NbON (P4/mmm) | r2SCAN+rVV10 | V/N: 12 Å^3/atom [measured: NbON (P21/c): volume = 10.65 Å³/atom (diffraction)]
Cd4ZnBe3S8 (P-4) | r2SCAN+rVV10 | calculated electronic band gap: 2.7 eV
AgAu6O14Sc7(12-32) (R-3) | r²SCAN | E_vac − E_VBM: 5.1 eV
O10SeUV2(10-1) (P-1) | HSE06, as a correction to r2SCAN+rVV10 | ionisation energy calculated with HSE06: 9.03 eV | E_vac − EC (HSE06): 5.47 eV
orthorhombic SrPbO3 (Pnma), ion: O, by: vacancy, directions: 1 | a search for hops corrected in HSE06 (with a learned potential, which alone relaxed some or all structures) | activation energy for oxygen migration by the vacancy mechanism along the most favourable path, calculated with HSE06: 0.41 eV
COs2SiTh (Cmcm), interstitial H (H_i) | SCAN (remark: in a cell of 20 atoms) | H binding energy (one added atom): -0.63 eV | change in cell volume induced by one extra hydrogen atom: 2.7 Å³
N7Sc2Ta3 (C2/m) | r²SCAN | mass density: 6.83 g cm⁻³ | decomposition energy ΔEd (compound minus competing phases): 191 meV atom⁻¹ | crystal binding energy relative to isolated atoms: 6.81 eV/atom
H2Lu2O6Sc2Se (R-3m) | G0W0@r2SCAN (with r2SCAN's spin-orbit coupling added) | calculated G0W0+SOC direct band gap: 3.01 eV | calculated G₀W₀+SOC gap difference Eg(direct) − Eg(fundamental): 0.00 eV